First-principles data

At the Stillinger-Weber (force field) level, HgS4Se2Zn5 (space group P3m1) shows a V/N of 21.7 Å3/atom. According to HSE, CdMgSSe (space group I4_1md) has a V/N of 20.4 Å3/atom. According to SevenNet-0 (machine-learned potential), GeNbTa (space group Fmmm) has a V/N of 17.3 Å3/atom. At the TM level, Au4Nb (space group I4/m) (uniaxial strain ε = -1.6% along [001]) shows a V/N of 17.0 Å3/atom. According to GGA-PBEsol, TiRh2Ge (space group I4/mmm) (remark: doubtful: it relaxed to a cell whose proportions differ from the given one's by over 8%) has a V/N of 13.9 Å3/atom. At the r²SCAN level, zincblende MgTe (uniaxial strain ε = +1.6% along [001]) shows a V/N of 33.8 Å3/atom. When unstrained MgTe (P63mc) is measured, the volume is 32.42 Å³/atom (diffraction). According to LDA, Ag3NaSe4Zr (space group P-43m) has a V/N of 25.9 Å3/atom. At the rSCAN level, Ca2PdAu (space group Amm2) shows a V/N of 24.4 Å3/atom.